[DFT (PBEsol)] cubic titanium disulphide: calculated Eg = 0.00 eV; vs measured: TiS2 (C6, P-3m1): optical gap = 0.7 eV (298 K, Ti1+xS2, x near 0)
[OFR2] GaAlB2P4 (space group Amm2, orthorhombic): formation energy = -0.28 eV/atom
[DFT (PBEsol)] TaRhPtCu (space group F-43m, cubic) (remark: doubtful: the cell is unstable against strain in DFT): elastic constant C11 = 142.8 GPa, elastic constant C12 = 303.3 GPa, elastic constant C44 = 110.5 GPa
[r²SCAN+rVV10] CaMg2N2O8 (space group P-3, trigonal): volume = 11.7 Å3/atom
[optB88-vdW] Ca2MgTe3 (space group Cmcm, orthorhombic) (remark: doubtful: it includes the strain energy of another functional's geometry): formation energy = -1.37 eV/atom
[PET-OMat-S (machine-learned potential)] CrNi (space group P4/mmm, tetragonal): formation energy = 0.04 eV/atom
[r2SCAN meta-GGA] MgSn2 (space group P-62m, hexagonal): formation energy = 0.08 eV/atom
[DFT (PBEsol)] 4H-SiC (space group P63mc), -1.5% biaxial strain in the (10-10) plane: volume = 10.1 Å3/atom; vs measured: unstrained SiC (R3m): volume = 10.36 Å³/atom (diffraction)
[PET-OMat-S (machine-learned potential)] Sc2Te (space group I4/mmm, tetragonal), -1.5% biaxial strain in the (001) plane: strain energy per atom = 3.619 meV atom⁻¹, average in-plane stress (σxx + σyy)/2 (tensile > 0) = -1.779 GPa
[r2SCAN meta-GGA] ZnCdSn2P3As (space group P1, triclinic), +2% biaxial strain in the (001) plane, other dimensions held: calculated Eg^dir = 0.530 eV
[DFT (PBEsol)] Mg3O2Se (space group Immm, orthorhombic) (remark: doubtful): directional harmonic mean hole mass ⟨1/mh*⟩⁻¹ = 0.436 mₑ
[PET-OMat-S (machine-learned potential)] Y4RuNi3 (space group P4/mmm, tetragonal) (remark: without LO-TO splitting): top zone-centre optical mode = 195 cm^-1